formula & symmetry & system & functional & volume [Å³/atom] & expt. \\
\hline
Ga5PAs3Sb & R3m & - & AM05 & 23.9 & - \\
NaLiS & F-43m & - & GGA-PBEsol & 19.4 & - \\
TaPt & P4/mmm & - & TPSS & 16.2 & - \\
Ga2AlBP4 & R3m & - & DFT-LDA & 17.8 & - \\
TiPtGa & P63/mmc & - & GGA-PBEsol & 14.9 & - \\
InAl5P4As2 & P3m1 & - & DFT-LDA & 21.5 & - \\
hafnium disulphide & I4/m & - & GGA-PBEsol & 25.6 & - \\
MoHf2C3 & P3m1 & - & r²SCAN & 14.7 & - \\
delafossite silver indium oxide & - & -2% uniaxial deformation along [11-20] & GGA-PBEsol & 14.5 & unstrained AgInO2 (R-3m): volume 14.63 Å³/atom (diffraction) \\
calcite (calcium carbonate) & - & at a pressure of 5 GPa & r²SCAN & 11.7 & CaCO3 (R-3c) at ambient pressure: volume 12.22 Å³/atom (diffraction) \\
Ni2Te & Cmcm & (010) biaxial strain, ε = +0.5% & rVV10 & 18.3 & - \\
ordered Ru5Si0.5Ge0.5 & C2/m & - & r²SCAN & 13.6 & - \\
tantala & Cmmm & - & SevenNet-0 (machine-learned potential) & 14.1 & Ta2O5 (Pmmm): volume 12.73 Å³/atom (diffraction) \\
Ba2CuAgGe6 & Amm2 & - & GGA-PBEsol & 21.4 & - \\
Au2As & Fm-3m & - & HSE12 & 20.0 & - \\
BaIBr & Pnma & - & PET-OMAD-S (machine-learned potential) & 35.9 & - \\